- rhombohedral CrFe3O6 in R3, #146, (0001) plane strained biaxially by +1%: rigid-ion Morse (force field) volume per atom 9.7 Å³/atom
- hexagonal C5Mo3Ta2 in P-6m2, #187: GGA-PBEsol volume per atom 10.6 Å³/atom
- hexagonal MoReS4 in P-6m2, #187: LDA volume per atom 16.6 Å³/atom
- rock-salt OZn in Fm-3m, #225, (111) plane strained biaxially by -2%: GGA-PBE volume per atom 10.0 Å³/atom; vs lab value: unstrained OZn (P63mc): volume = 11.90 Å³/atom (293 K, diffraction)
- orthorhombic Al5Ti2W in Pmm2, #25, (001) plane strained biaxially by +2%: EAM (force field) volume per atom 17.4 Å³/atom
- VMn in Pm-3m: GGA-PBE volume per atom 11.9 Å³/atom; vs lab value: volume = 12.19 Å³/atom (diffraction)
- α-ClCs: GGA-PBEsol volume per atom 33.7 Å³/atom; vs lab value: volume = 34.84 Å³/atom (diffraction)
- Nb: BLYP volume per atom 18.9 Å³/atom; vs lab value: volume = 18.07 Å³/atom (diffraction)
- monoclinic InSbSeTe2 in Cm, #8: rev-vdW-DF2 volume per atom 31.6 Å³/atom
- tetragonal Fe2ScSi3 in I4/mmm, #139: GGA-PBE volume per atom 14.5 Å³/atom
- SrCu2N2 in P2/m, +1.5% biaxial strain in the (010) plane: SevenNet-0 (machine-learned potential) volume per atom 14.6 Å³/atom
- monoclinic LaO8ScTa2 in Cm, #8, +2% strain applied along the [100] axis: MACE-MPA-0 (machine-learned potential) volume per atom 14.1 Å³/atom
- PtCu in P4mm: PET-OMAD-S (machine-learned potential) volume per atom 13.2 Å³/atom
- Mg3ZnS4 in C2/m, +2.4% biaxial strain in the (010) plane: GGA-PBEsol volume per atom 17.6 Å³/atom
- trigonal Ga2O3 in P3_121, #152: vdW-DF-C09 volume per atom 13.0 Å³/atom; vs lab value: Ga2O3 (C2/m): volume = 10.44 Å³/atom (273 K, diffraction)
- L10 FePt, 10 GPa: GGA-PBEsol volume per atom 12.9 Å³/atom; vs lab value: FePt (P4/mmm) at ambient pressure: volume = 13.70 Å³/atom (diffraction)
- SbTaCl8 in Cmmm, at 0.5 GPa: PET-OMat-S+D3(BJ) (machine-learned potential) volume per atom 26.3 Å³/atom
- tetragonal Al2Cu in I4/mmm, #139, 6 GPa: EAM (force field) volume per atom 13.0 Å³/atom; vs lab value: Al2Cu (I4/mcm) at ambient pressure: volume = 14.96 Å³/atom (diffraction)
- 4H-Ge: GGA-PBEsol volume per atom 22.8 Å³/atom; vs lab value: Ge (Fd-3m): volume = 22.63 Å³/atom (diffraction)
- orthorhombic AuMn3Zn2 in Cmmm, #65: MACE-MPA-0 (machine-learned potential) volume per atom 14.7 Å³/atom
- trigonal Al3AsP2 in P3m1, #156, (0001) plane strained biaxially by -2.4%: PW91 volume per atom 20.9 Å³/atom
- Hf2TiVN4 in P4mm, -3.6% uniaxial strain along [100]: r²SCAN volume per atom 10.3 Å³/atom
- VTaNbC3 in P3m1: GGA-PBEsol volume per atom 10.3 Å³/atom
- BaAgBi in P63/mmc: PET-OMat-S (machine-learned potential) volume per atom 34.4 Å³/atom; vs lab value: volume = 32.39 Å³/atom (diffraction)